Calculated properties

With MVS, we obtain for Au in Fm-3m (+1.5% biaxial strain in the (111) plane, other dimensions held) a reflectance R at λ = 589 nm of 92.45 %, a refractive index at 589 nm of 0.214, an extinction coefficient at 589 nm of 3.146, a refractive index at 193 nm of 1.374 and an extinction coefficient at 193 nm of 1.210. Experiment gives unstrained Au (Fm-3m) a refractive index of 0.19 (at 800 nm).
With DD-r2SCANH, we obtain for C18H22Al2O4Se2 in P-1 (at 3 GPa) a calculated Eg (direct) of 6.046 eV.
Calculations on C38H22 in #14 (at 2 GPa) with MS1 yield a CBM effective mass of 2.76 m_0.
Calculations on BaO6PbRuSr in #216 with r2SCAN+rVV10 (remark: not the ground state) yield an electronic DOS in a window of about ±0.2 eV centered on the Fermi energy of 0.126 states/eV per atom, a degree of spin polarisation around EF of -20.93 % and a maximum atom-resolved spin moment of 1.879 μ_B.
Calculations on TiCo5Ge4 in P4/mmm with DFT-PBEsol yield a mass per unit volume of 8.720 g/cc, a mean nearest-neighbour distance of 2.498 Å, a length of lattice vector a of 2.939 Å, a unit-cell edge length c of 13.96 Å and an avg. NN distance at the Ge site (14 neighbors) of 2.671 Å.
With SevenNet-0 (machine-learned potential), we obtain for Cu2SeSnTe2 in #36 a lowest ω_opt(Γ) (< 0 if imaginary) of 30.04 cm⁻¹.
With DFT-r2SCAN, we obtain for Cs6TeSO8F2 in F-43m (+1.5% biaxial strain in the (111) plane) a CBM effective mass of 0.89 m_0.
With SOGGA11, we obtain for FNS3 in #7 (remark: doubtful) a hole effective mass mh* harmonically averaged over directions of 3.512 m_0.
Calculations on Ge3V5 in #193 (+1.5% biaxial strain in the (0001) plane) with DFT-r2SCAN (remark: doubtful) yield a total magnetic moment per atom of 0.32 Bohr magnetons per atom.
With rev-vdW-DF2, we obtain for CSe2 in #205 a hole effective mass mh* harmonically averaged over directions of 1.141 m_0, a Hill-averaged shear modulus GH of 3.24 GPa, an isotropic Young's modulus in the Voigt–Reuss–Hill (VRH) scheme of 8.41 GPa, an elastic stiffness c11 of 9.97 GPa and an elastic stiffness c12 of 5.34 GPa.
With DFT-PBEsol, we obtain for O8SnTi3 in #3 (+1.5% uniaxial strain along [100], other dimensions held) a hole effective mass mh* harmonically averaged over directions of 2.177 m_0, a ΔE vs. the undeformed cell of 1.937 meV atom⁻¹ and a uniaxial stress (+ tensile, − compressive) of 4.436 GPa.
Calculations on NOF in P212121 with PBEsol+D3(BJ) yield a calculated VBM–CBM gap of 2.73 eV.
With B1WC, we obtain for Al5As5GaSb in #25 a calculated Eg (direct) of 1.754 eV.
Calculations on Mg5Se4Te2Zn in #156 with PBEsol+D3 yield a hole effective mass mh* harmonically averaged over directions of 0.498 m_0.
Calculations on Hg2SiS4 in I-42m with DFT-HSE06 yield an elastic stiffness c33 of 53.88 GPa, an elastic stiffness c44 of 24.97 GPa, a Poisson's ratio (Hill) of 0.308, a longitudinal sound velocity vl (polycrystalline) of 3.310 km/s, a transverse elastic wave velocity in the polycrystal of 1.744 km/s and an elastic-constant Debye temperature TD of 198.6 K.
With DFT-HSE06, we obtain for VRh in P4/mmm (+2% uniaxial strain along [100]) an electronic DOS in a window of about ±0.2 eV centered on the Fermi energy of 0.799 states/eV per atom, a Fermi velocity averaged over the Fermi surface of 5.760 10⁵ m/s, a ΔE vs. the undeformed cell of 5.638 meV atom⁻¹ and a uniaxial stress (+ tensile, − compressive) of 6.127 GPa.
Calculations on MgPb5Se3Te3 in #156 with DFT-r2SCAN yield a V/N of 30.5 Å³ per atom.
With TPSS, we obtain for Fe3Pd3Pt2 in Pmmm a total magnetic moment per atom of 1.37 Bohr magnetons per atom.
Calculations on Pb5SrTe6 in #12 (+3% biaxial strain in the (001) plane, other dimensions held) with DFT-HSE06 yield a calculated Eg (direct) of 1.638 eV, a hole effective mass mh* harmonically averaged over directions of 0.210 m_0, a ΔE vs. the undeformed cell of 16.42 meV atom⁻¹ and a mean in-plane normal stress in the tension-positive convention of 2.357 GPa.
With DFT-HSE06, we obtain for BiCsHIn in #156 a calculated Eg (direct) of 0.480 eV.
Calculations on Ca2OSe in #129 with TPSS (remark: doubtful: it includes the strain energy of another functional's geometry) yield an enthalpy of formation of -2.53 eV per atom.
Calculations on BaFCl in P4/nmm with PET-OMAD-S+D3(BJ) (machine-learned potential) yield a V/N of 21.9 Å³ per atom. In the lab, BaFCl (P4/nmm) shows a volume of 23.56 Å³/atom (diffraction).
Calculations on Ba3SnS4 in Pmm2 with DFT-HSE06 yield a calculated VBM–CBM gap of 1.37 eV.
With DFT-PBEsol, we obtain for Ca2CdO3 in P-3m1 (on the lattice of Ca2MgO3) a bulk modulus of 187 GPa.
Calculations on As2U in #62 (+3.6% biaxial strain in the (100) plane) with DFT-PBEsol yield a longest As–X distance (X = first-shell neighbor) of 3.134 Å and a strain component in the direction normal to (100) of -4.589 %.
Calculations on Co7Mn in #123 with DFT-r2SCAN yield a total magnetic moment per atom of 1.51 Bohr magnetons per atom.
Calculations on FeO6Pb2Ta in #87 with DFT-HSE06 (remark: not the ground state) yield a total magnetic moment per atom of 0.50 Bohr magnetons per atom.
With BEEF-vdW, we obtain for Co2IrPd2 in #85 an electronic DOS in a window of about ±0.4 eV centered on the Fermi energy of 1.256 states/eV per atom, a degree of spin polarisation around EF of -26.96 % and a maximum atom-resolved spin moment of 1.871 μ_B.
With TASK, we obtain for ilmenite-type ZnSnO3 in R-3 a hole effective mass mh* harmonically averaged over directions of 2.861 m_0.
Calculations on CInMnTi in #186 with DFT-PBEsol yield a transverse elastic wave velocity in the polycrystal of 3.582 km/s and an elastic-constant Debye temperature TD of 499.5 K.
Calculations on GeHfS2Te2 in P-3m1 with PET-OMat-S (machine-learned potential) (remark: doubtful: it includes the strain energy of another functional's geometry) yield an enthalpy of formation of -0.43 eV per atom.
With DFT-HSE06, we obtain for Cu2Ge3SnSr2 in #38 an electronic DOS in a window of about ±0.2 eV centered on the Fermi energy of 0.282 states/eV per atom.